{"compound": "BrCrS", "space_group": "Pmmn", "system": "sheet, thickness of 2 layers", "method": "rVV10", "magnetic moment per atom [Bohr magnetons per atom]": 1.0}
{"compound": "CrSn2", "space_group": "P6_422", "system": "(0001) slab, d_slab = 7.4 Å", "method": "DFT (PBEsol)", "magnetic moment per atom [Bohr magnetons per atom]": 1.1}
{"compound": "CoFe2Pd", "space_group": "P4/mmm", "system": "(110) slab, d_slab = 5.8 Å", "method": "DFT (PBE)", "magnetic moment per atom [Bohr magnetons per atom]": 2.0}
{"compound": "B-phase O2V", "method": "DFT (PBE)", "magnetic moment per atom [Bohr magnetons per atom]": 0.3}
{"compound": "CrNbSe4", "space_group": "Pmn2_1", "system": "sheet, 1-layer", "method": "HSE06 hybrid DFT", "magnetic moment per atom [Bohr magnetons per atom]": 0.5}
{"compound": "spinel CdCr2S4", "space_group": "Fd-3m", "method": "HSE06 hybrid DFT", "magnetic moment per atom [Bohr magnetons per atom]": 0.9, "observed": "net moment = 0.857 μB/atom (at 2 K, by SQUID magnetometry, on a single crystal)"}
{"compound": "CCo2", "space_group": "Pnnm", "system": "(100) slab, d_slab = 10.8 Å", "method": "DFT (PBEsol)", "magnetic moment per atom [Bohr magnetons per atom]": 0.2}
{"compound": "Al8Co4Ni2PtRh", "space_group": "I4/mmm", "method": "DFT (PBE)", "magnetic moment per atom [Bohr magnetons per atom]": 0.1}